DFT results

## GaAl3TeSe2S (Pm, No. 6)
r2SCAN+D3(BJ) results
directional harmonic mean hole mass ⟨1/mh*⟩⁻¹: 0.500 m_0
Γ-point frequency of the computational cell's topmost phonon branch: 454.5 cm^-1
mixing energy relative to Ga4TeSe2S and Al4TeSe2S in the Pm structure: -18.03 meV atom⁻¹

## SnAgBaNaSe4 (I-4, No. 82)
DFT (r2SCAN) results
electron band mass: 0.26 m_0

## TaRbSe2 (P-6m2, No. 187)
DFT (PBEsol) results
formation energy: -0.91 eV atom⁻¹

## Cd2TaTi (P4/mmm, No. 123)
MACE-MPA-0 (machine-learned potential) results
stiffness matrix element C44: 80.95 GPa
VRH Poisson's ratio: 0.360
speed of sound (longitudinal, polycrystalline): 4.138 km s⁻¹
polycrystalline transverse sound velocity: 1.937 km s⁻¹
Debye characteristic temperature from elastic data: 244.7 K

## lanthanum oxyselenide (P-3m1, No. 164), P = 2 GPa
hybrid DFT (HSE06) results
mean atomic volume: 20.2 Å³/atom
lab value: La2O2Se (P-3m1) at ambient pressure: volume 20.44 Å³/atom (diffraction)

## Co4Cr3Ge2 (P-3m1, No. 164)
DFT (PBEsol) results
stiffness matrix element C13: 134.5 GPa
stiffness matrix element C33: 420.0 GPa
stiffness matrix element C44: 73.02 GPa
highest spin magnetic moment among all atomic sites: 2.088 μB
VRH Poisson's ratio: 0.353
speed of sound (longitudinal, polycrystalline): 6.152 km s⁻¹

## FeCu2Ga4 (I4/mmm), -1% biaxial strain in the (100) plane
DFT (PBEsol) results
mean atomic volume: 13.6 Å³/atom

## AlCd3ScO6 (R3m, No. 160), P = 4 GPa
DFT (PBEsol) results
remark: without LO-TO splitting
maximum zone-center phonon frequency (no LO-TO splitting): 709 cm^-1

## Cd2Be2Se3Te (Pm, No. 6)
DFT (r2SCAN) results
D_calc: 5.226 g/cm3
⟨dNN⟩: 2.407 angstrom
lattice constant a: 6.875 angstrom
b: 4.034 angstrom
unit cell dimension c: 6.959 angstrom
angle between the a and c axes of the conventional cell: 90.11 °

## VKBr6 (F-43m, No. 216)
DFT (r2SCAN) results
remark: doubtful
electron band mass: 1.34 m_0

## AuPd3 (Pmm2, No. 25)
EAM (force field) results
mean atomic volume: 15.4 Å³/atom

## Sc2Y2Se3S (Pm, No. 6), -2% (001) biaxial strain
DFT (r2SCAN) results
mean atomic volume: 21.1 Å³/atom